Task: estimate the r2SCAN+rVV10 result for a neutral Te vacancy in K2Sr14Ge3Te9 (P2) (Te-rich).
Answer: formation energy 4.48 eV

Task: estimate the HSE06+D3 result for Al2CTe (I-42d, No. 122).
Answer: volume 17.9 Å³/atom

Q: What does r2SCAN+rVV10 give for the KTh2Ga2Ge2N2 (0001) surface (R-3m, No. 166)?
A: The work function is 2.19 eV.

Q: What does r2SCAN meta-GGA give for W2Os5SiB2 (P4/mbm, No. 127)?
A: The formation energy is -0.24 eV/atom.

Q: What does r2SCAN meta-GGA give for BaCu5Si3 (Cmcm, No. 63)?
A: The formation energy is -0.23 eV/atom.

Task: estimate the r2SCAN+rVV10 result for CsTbMnS3 (Cmcm, No. 63).
Answer: density 4.49 g/cm³ and energy above competing phases -4 meV/atom

Measurements on MgTe (P63mc) find a volume of 32.42 Å³/atom (diffraction).
Task: estimate the r2SCAN meta-GGA result for B8 MgTe.
Answer: volume 26.3 Å³/atom

Q: What does r2SCAN meta-GGA give for Cs2Ba4CuZn4Ge5Si24 (I-4)?
A: The volume is 21.7 Å³/atom.

Task: estimate the r2SCAN+rVV10 result for K2Hf3Pd9As3P4 (P-6, No. 174).
Answer: shear modulus 54 GPa and Young's modulus 142 GPa

Q: What does HSE06 hybrid DFT give for alpha-Mg2SiO4?
A: The net magnetic moment is 0.00 μB/atom.

Task: estimate the r2SCAN+U result for LiFeVO4 (Pnma, No. 62).
Answer: computed band gap 1.87 eV

Task: estimate the r2SCANh result for Tl2Cd31Be7S40 (P1, No. 1).
Answer: density 4.70 g/cm³

Task: estimate the r2SCAN+rVV10 result for Sc2Zr3Te6 (P-3m1, No. 164).
Answer: formation energy -1.19 eV/atom

Q: What does r2SCAN+rVV10, against HSE06's band edges give for the H_{i} defect in HgBe3Te4 (I-42m, No. 121)?
A: The defect's donor level, below the conduction-band bottom is 1.25 eV, the defect's acceptor level, above the valence-band top is 0.69 eV, the defect's deepest level, from the nearer band edge is 0.69 eV and the formation energy of interstitial H⁺ at the valence-band top is 1.31 eV.

Q: What does r2SCAN+rVV10 give for the ZnBeS2 (102) surface (I-42d, No. 122)?
A: The ionization energy is 6.56 eV.

Q: What does r2SCAN meta-GGA give for SrLu3Zr8N12 (P2/m, No. 10)?
A: The net magnetic moment is 0.00 μB/atom.